DFT results

Bi1 K1 O6 Ti2 (R3) by r2SCAN+rVV10 => mean atomic volume 12 Å3/atom
CdSiP2 chalcopyrite by r2SCAN => mean atomic volume 21 Å3/atom
Pd1 Pt4 Sc2 Ti1 (P4/mmm) by PBE => mean atomic volume 16 Å3/atom
Li2AlMoO4 (R-3m) by HSE06 => mean atomic volume 8 Å3/atom
Cd1 F5 Fe1 (Immm) by r2SCAN => mean atomic volume 14 Å3/atom
Cl3 Mn1 Na1 (P6322) by r2SCAN+U => mean atomic volume 22 Å3/atom [experiment: Cl3 Mn1 Na1 (R-3): volume 23.36 Å³/atom (diffraction)]
F6 Ni1 Sn1 (R-3) by r2SCAN+U => mean atomic volume 13 Å3/atom [experiment: volume 13.18 Å³/atom (diffraction)]
B2 Co1 O6 Si1 (R-3) by r2SCAN+U => mean atomic volume 8 Å3/atom
La2GeI2 (Pnma) by r2SCAN+rVV10 => mean atomic volume 34 Å3/atom [experiment: La2GeI2 (P-3m1): volume 37.29 Å³/atom (diffraction)]
K2 Pd1 Te2 (Immm) by PBE => mean atomic volume 34 Å3/atom
4H-PbI2 by r2SCAN+rVV10 => mean atomic volume 42 Å3/atom [experiment: volume 41.84 Å³/atom (diffraction)]
Li2 Na1 Si1 (P63/mmc) by r2SCAN => mean atomic volume 20 Å3/atom
I1 O5 Sc1 (P-1) by r2SCAN => mean atomic volume 12 Å3/atom
Hf2 O6 Ti1 (P21/c), spin-restricted by HSE06 => mean atomic volume 11 Å3/atom
(C2H6O)2(Br2) (C2) by r2SCAN+D4 => mean atomic volume 12 Å3/atom
Re7B3 (P63mc) by r2SCAN => mean atomic volume 12 Å3/atom
Co3 Fe2 Y1 (R3m) by r2SCAN => mean atomic volume 14 Å3/atom
Au2 Ba1 O4 (Fmmm) by r2SCAN => mean atomic volume 18 Å3/atom [experiment: Au2 Ba1 O4 (I41/a): volume 15.14 Å³/atom (diffraction)]
KAgS (P63/mmc) by HSEsol => mean atomic volume 24 Å3/atom
As1 Rb1 Sr1 (Pnma) by r2SCAN+rVV10 => mean atomic volume 35 Å3/atom
WNBr3 (Cmc21) by r2SCAN+rVV10 => mean atomic volume 30 Å3/atom
CsBaPS4 (P21/m) by PBE => mean atomic volume 32 Å3/atom
1T-VI2 by r2SCAN => mean atomic volume 34 Å3/atom
Ag1 Br1 Cl2 Cs1 (I4/mmm) by r2SCAN+rVV10 => mean atomic volume 28 Å3/atom
In1 Rb2 S4 Tl1 (C222) by r2SCAN+rVV10 => mean atomic volume 28 Å3/atom
Ca6CuGe (Pmc21) by r2SCAN => mean atomic volume 33 Å3/atom
Na2O (Pnma) by r2SCAN => mean atomic volume 13 Å3/atom [experiment: Na2O (Fm-3m): volume 14.25 Å³/atom (diffraction)]
Cr1 Cs1 Te2 (R-3m) by r2SCAN+rVV10 => mean atomic volume 32 Å3/atom
Mn1 P2 Sr2 (Ibam) by PBE => mean atomic volume 25 Å3/atom
Al3 Ba3 Ga2 Hg1 (P-62m) by r2SCAN => mean atomic volume 31 Å3/atom
SbAsO4 (P21/c) by r2SCAN => mean atomic volume 14 Å3/atom [experiment: SbAsO4 (P21/m): volume 14.65 Å³/atom (diffraction)]
Cl2 Mg1 O8 (C2/m) by r2SCAN => mean atomic volume 14 Å3/atom [experiment: Cl2 Mg1 O8 (P21/c): volume 12.82 Å³/atom (296 K, diffraction)]